DFT results

Task: estimate the RPBE result for zinc-blende ZrC in F-43m.
Answer: Hill shear modulus 36.33 GPa, polycrystalline Young's modulus (Hill) 100.5 GPa and E − E_rocksalt 586.4 meV atom⁻¹
In the lab, ZrC (Fm-3m) shows a shear modulus of 173 GPa (298 K). In the lab, ZrC (cubic, Fm-3m) shows a Young's modulus of 407 GPa (293 K, polycrystal average from single-crystal data).

Q: What does PET-OMat-S (machine-learned potential) give for FeCo6 in R-3m (biaxially strained by -0.75% in the (0001) plane)?
A: The volume is 10.9 Å^3/atom.

Q: What does GGA-PBEsol give for InAu3 in Fm-3m?
A: The volume is 18.0 Å^3/atom.
Experiment gives InAu3 (Pmmn) a volume of 17.98 Å³/atom (diffraction).

Task: estimate the RPBE result for Mg2CdPb in Pmm2 (biaxially strained by -3% in the (100) plane) (remark: doubtful).
Answer: strain energy per atom 7.201 meV atom⁻¹

Task: estimate the GGA-PBE result for GaAl2B2N5 in R3m (-3.6% uniaxial strain along [0001], other dimensions held).
Answer: theoretical E_g 3.07 eV

Q: What does MACE-MPA-0 (machine-learned potential) give for Mn2Fe4CdGe in R-3m?
A: The minimum optical phonon frequency ω_min at the Γ point (imaginary modes negative) is 88.63 1/cm.

Q: What does r²SCAN give for ordered NiGe0.25Si0.75 in R3 (biaxially strained by -0.5% in the (0001) plane)?
A: The volume is 11.5 Å^3/atom.

Task: estimate the r²SCAN result for HgCr2O5 in Cmcm.
Answer: maximum site-projected spin moment 1.930 μ_B

Q: What does GGA-PBEsol give for LiMnAs in P4/nmm?
A: The volume is 14.3 Å^3/atom.

Q: What does GGA-PBE give for an isolated sheet of W3S5Se (uniaxial strain of +0.75% parallel to the shortest primitive vector)?
A: The average electron effective mass is 0.30 m0.

Task: estimate the GGA-PBEsol result for NiPd in P4/mmm (P4/mmm-type order, 22% pairs of dissimilar atoms).
Answer: volume 12.5 Å^3/atom

Q: What does GGA-PBEsol give for Li2IrO3 in C2/m (+2% [001] uniaxial strain)?
A: The maximum site-projected spin moment is 0.547 μ_B, the strain energy per atom is 0.552 meV atom⁻¹ and the σ (uniaxial, tension positive) is 0.802 GPa.
Experimentally, Li2IrO3 (Fddd) has an ordered moment of 0.47 μB (for Ir, for a moment that rotates on an ellipse, at 5.6 K, by neutron diffraction, on a powder).

Q: What does r²SCAN give for CaTiO2S in P4/mmm?
A: The theoretical smallest direct gap is 1.620 eV.

Q: What does HSEsol give for FeO in I-4m2 (at 6 GPa)?
A: The maximum site-projected spin moment is 2.913 μ_B.
As measured, FeO (Fm-3m) has an ordered moment of 4.03 μB (for Fe, for the composition Fe₀.₉₉O, at 8 K, by neutron diffraction, on a powder).

Q: What does rVV10 give for HfPdS4 in P2/m?
A: The enthalpy of formation is -0.93 eV per atom.

Q: What does r²SCAN give for Mg6S2Se3Te in P3m1 (remark: doubtful: it includes the strain energy of another functional's geometry)?
A: The enthalpy of formation is -1.44 eV per atom.